* Ge$_{2}$SSe (space group Pmn2$_{1}$, No. 31): GW (G₀W₀@PBE) calculated smallest direct gap 1.424 eV [expt.: Ge2SSe (alloy, Pnma): smallest direct gap 1.38 eV (polarised absorption and photoreflectance)]
* Hf$_{3}$TiO$_{8}$ (space group C222, No. 21), biaxially strained by -1% in the (001) plane: MACE-MPA-0+D3(BJ) (machine-learned potential) energy relative to the unstrained cell 1.644 meV/atom, mean in-plane stress, positive in tension -1.982 GPa